DFT results

| Formula | Symmetry | System | Functional | Remark | Result | experiment |
|---|---|---|---|---|---|---|
| ZnNaP | P6$_{3}$/mmc | (0001) facet | r²SCAN | may be polar | surface energy 0.9 J/m2 | - |
| Be$_{12}$LaSi | Fm-3c | - | r²SCAN | - | density 3.11 g/cm³; energy above competing phases 80 meV/atom; cohesive energy 3.94 eV/atom; states at Fermi level 0.12 per eV per atom | - |
| Ag$_{2}$NiTi$_{4}$ | I4/mmm | - | r²SCAN | the magnetic order is undecided | largest atomic moment 0.34 μB; magnetisation 0.00 T; size of the spin polarisation at Fermi level 0.00 %; lead of parallel spins over the best other order -0.9 meV per magnetic atom | - |
| NiSiF₆ | R3̄ | - | r²SCAN+U | - | energy of formation -3.0 eV/atom | - |
| SnZn$_{2}$Ru$_{4}$Ge | P4/mmm | - | r²SCAN+rVV10 | the magnetic order is undecided | net moment 0.1 μB/atom | - |
| NaTaSe2 | P63/mmc | - | QSGW with the vertex | - | band gap by QSGW with the vertex 1.11 eV; least direct gap by QSGW with the vertex 1.81 eV | - |
| Mg3Ni2 | P4132 | (210) surface, no spin | r²SCAN | - | surface energy 1.0 J/m2 | - |
| PtLa$_{2}$Sb$_{2}$ | I-42d | - | r²SCAN+rVV10 | - | energy of formation -1.4 eV/atom | - |
| gamma′-GaNi$_{3}$ | - | - | r²SCAN | - | calculated band gap 0.0 eV | band gap 0 eV (Cu3Au type, a metal, no gap) |
| Pt$_{3}$Pd$_{5}$SiAs$_{15}$ | R3 | (01-12) facet, slab: large | the study of adsorption in HSE06 (starting from r²SCAN's structures) | on one of two sides that nearly tie | adsorption energy of H by HSE06 -0.31 eV; adsorption energy of S by HSE06 0.15 eV; adsorption energy of H less that of S by HSE06 -0.46 eV | - |
| Ag$_{5}$Sb | Pmmn | - | r²SCAN | - | energy of formation 0.0 eV/atom | - |
| KSi3P3 | Pbam | - | HSE | - | calculated least direct gap 2.22 eV | - |
| spinel Ga$_{2}$MgO$_{4}$ | - | - | DD-RSH-CAM with spin-orbit coupling | - | calculated band gap 6.8 eV | - |
| InS | P-6m2 | - | rev-vdW-DF2 | - | energy of formation -0.6 eV/atom | InS (Pnnm): formation enthalpy -138.1 kJ/mol (298.15 K) |
| La$_{3}$NTe | Cmcm | - | GGA-PBEsol | - | bulk modulus 68 GPa | - |
| NaO$_{2}$ | Cmcm | - | r²SCAN | - | net moment 0.0 μB/atom | - |
| ScLuC | R3 | single oxygen impurity atom | r²SCAN | - | heat of solution of O on C's site -6.87 eV; heat of solution of O on C's site at saturation -0.02 eV; change of volume by one atom of O on C's site -4.3 Å³ | - |
| SnZn$_{8}$Mg$_{3}$Te$_{12}$ | P1 | - | HSEsol | - | volume 30 Å³/atom | - |
| GaBe$_{2}$PN$_{4}$ | Pc | - | HSE | - | calculated least direct gap 6.61 eV | - |
| Ba$_{4}$CaGe$_{2}$Bi | I4/mcm | neutral vacancy on the Ca sublattice (V$_{Ca}$), at the Ca-rich extreme | r²SCAN | - | defect formation energy 0.2 eV | - |
| GeSi$_{7}$ | R-3m | - | r²SCAN+rVV10 | - | density 2.75 g/cm³; energy above competing phases 4 meV/atom; cohesive energy 4.72 eV/atom | - |
| orthorhombic antiperovskite Ba$_{3}$GeO | - | - | GGA-PBEsol | - | energy of formation -1.4 eV/atom | - |
| C15 Co$_{2}$Nb | - | - | r²SCAN | - | volume 13 Å³/atom | volume 12.95 Å³/atom (diffraction) |
| HfCu$_{3}$LiTe$_{4}$ | P-43m | - | r²SCAN | - | net moment 0.0 μB/atom | - |
| MgMnFeH6 | F-43m | - | r²SCANh | - | calculated least direct gap 3.19 eV; density 3.68 g/cm³; energy above competing phases 7 meV/atom | - |
| Lu2Ni2I | P63/mmc | face: (0 0 1) | a learned potential, on slabs that it relaxed and DFT didn't | - | mean surface energy of the equilibrium shape, from slabs that a learned potential relaxed and DFT didn't 0.76 J/m²; share of the equilibrium shape on its main form of face, from slabs that a learned potential relaxed and DFT didn't 53 %; flatness of the equilibrium shape, from slabs that a learned potential relaxed and DFT didn't 2.53; elongation of the equilibrium shape, from slabs that a learned potential relaxed and DFT didn't 1; sphericity of the equilibrium shape, from slabs that a learned potential relaxed and DFT didn't 0.81; share of the equilibrium shape on {001}, from slabs that a learned potential relaxed and DFT didn't 53 % | - |
| AlMg$_{2}$NaTe$_{4}$ | Pc | - | HSE | - | calculated least direct gap 2.85 eV; calculated band gap with spin-orbit coupling 2.63 eV | - |
| TlZnScSe3 | R3m | - | r²SCAN | - | shear modulus 26 GPa; Young's modulus 67 GPa | - |
| Li$_{3}$Cu(SO$_{4}$)$_{2}$·2H$_{2}$O | P1 | - | derived from HSE06, and from the study of self-trapping (r²SCAN, with the carrier's self-interaction removed) | - | calculated band gap less the depth of the self-trapped hole's level 1.57 eV | - |
| Ni$_{3}$Cs$_{2}$Ge$_{5}$ | R-3m | - | r²SCAN+rVV10 | - | density 5.92 g/cm³; energy above competing phases 164 meV/atom; cohesive energy 3.80 eV/atom; states at Fermi level 0.65 per eV per atom | - |
| Mo$_{2}$MgO$_{6}$ | P4$_{2}$/mnm | - | r²SCAN+rVV10 | - | energy of formation -2.4 eV/atom | - |
| ZrYKO$_{4}$ | P-42$_{1}$m | - | r²SCAN | - | volume 15 Å³/atom | - |